According to r2SCAN+rVV10, Fe2VF6 in P42/mnm, #136 has a largest atomic moment of 3.39 μB, a magnetisation of 0.00 T and a lead of parallel spins over the best other order of -45 meV per magnetic atom. At the rev-vdW-DF2 level, (H3O)Cl3 in Cm, #8 shows a net moment of 0.00 μB/atom. At the r²SCAN level, K2Cu8S7 in I-4m2, #119 shows a density of 4.44 g/cm³, an energy above competing phases of -1 meV/atom, a cohesive energy of 3.67 eV/atom and a states at Fermi level of 0.62 per eV per atom. At the an optimally tuned hybrid with spin-orbit coupling level, BaAgSF in P4/nmm, #129 shows a calculated band gap of 3.03 eV. According to r2SCAN+U, potassium manganese trichloride in Pnma, #62 has a largest altermagnetic splitting of 0.05 eV, a mean altermagnetic splitting of 0.006 eV and a lead of the best altermagnetic order over the best other of 4.5 meV per magnetic atom. According to r²SCAN, Ba2NbMoO6 in Fm-3m, #225 has a density of 6.76 g/cm³. According to GGA-PBE, LiMg2CoH4 in I-42m, #121 has an energy of formation of -0.19 eV/atom. At the r²SCAN level, NaVO3 in R3c shows a net moment of 0.00 μB/atom. According to r²SCAN, Cs2CuSb in C2/m has a net moment of 0.00 μB/atom. According to r²SCAN, Li3Fe4S7 in R3, #146 has a density of 2.84 g/cm³ and a cohesive energy of 4.00 eV/atom. According to r2SCAN+rVV10, HgPdF4 in I4/mcm, #140 has a net moment of 0.00 μB/atom. At the GGA-PBE level, ordered TiTa0.5Nb0.5 in Fm-3m, #225 shows a shear modulus of 15 GPa and a Young's modulus of 42 GPa. At the r2SCAN+rVV10 level, Mg9Bi8 in R3m, #160 shows a density of 6.35 g/cm³, an energy above competing phases of 50 meV/atom and a cohesive energy of 2.38 eV/atom. According to r²SCAN, Na2Li2B2O5 in Cmcm, #63 has a net moment of 0.00 μB/atom. According to r2SCAN+rVV10, RbTlRe2O8 in I-4, #82 has a density of 6.15 g/cm³, an energy above competing phases of 0 meV/atom and a cohesive energy of 5.35 eV/atom. According to GGA-PBE, Sc5B6C6 in P-31m, #162 has a shear modulus of 191 GPa and a Young's modulus of 441 GPa. According to r²SCAN, gadolinium oxide fluoride in Pnma, #62 has a lead of parallel spins with both orders on one structure of -2.0 meV per magnetic atom, a change of the lead of parallel spins for each 1% more volume of 0.03 meV per magnetic atom, an excess volume of parallel spins over the opposed order of 0.01 % and a size of the moments with parallel spins over that in the opposed order of 1.00. At the GGA-PBE level, rhodium monotelluride in P63/mmc, #194 shows a bulk modulus of 125 GPa. At the r²SCAN level, chalcopyrite MnSnAs2 shows a volume of 26.4 Å³/atom. At the r2SCAN+rVV10 level, double perovskite barium manganese tungstate in Fm-3m, #225 shows a largest atomic moment of 4.16 μB, a magnetisation of 0.00 T and a lead of parallel spins over the best other order of -18 meV per magnetic atom. In experiments on it, the ordered moment is 4.5 μB (for Mn, give or take 0.1, at 2 K, by neutron diffraction, on a powder). At the GGA-PBE level, VReB2 in P21/c, #14 shows a shear modulus of 202 GPa and a Young's modulus of 500 GPa. According to GGA-PBE, ThUCd6 in P-6m2, #187 has a volume of 25.0 Å³/atom. According to HSEsol, YAgSe2 in P-3m1, #164 has a net moment of 0.00 μB/atom. According to r2SCAN+rVV10, Cs3Si2Cl11 in P-42m, #111 has a net moment of 0.00 μB/atom. According to optB86b-vdW, La2Y2GeH2TeS2 in R3m, #160 has a density of 5.62 g/cm³ and a states at Fermi level of 0.05 per eV per atom. At the r2SCAN+rVV10 level, TmAgTe2 in I41/amd, #141 shows a volume of 28.3 Å³/atom. According to r²SCAN, KTaN2 in P4/nmm has a bulk modulus of 81 GPa. At the HSE06 level, HfVF8 in Cccm, #66 shows a calculated least direct gap of 4.04 eV. According to r²SCAN, Ra3AsAtI2 in Pmmm, #47 has a volume of 52.2 Å³/atom. At the r2SCAN+rVV10 level, RbPdCN in P4mm, #99 shows a net moment of 0.00 μB/atom. At the HSE06 level, CsCu3Te2 in P-3m1, #164 shows a calculated least direct gap of 2.15 eV. At the HSE06 level, Ba2ZrO3F2 in P4/nmm shows a calculated band gap of 4.81 eV.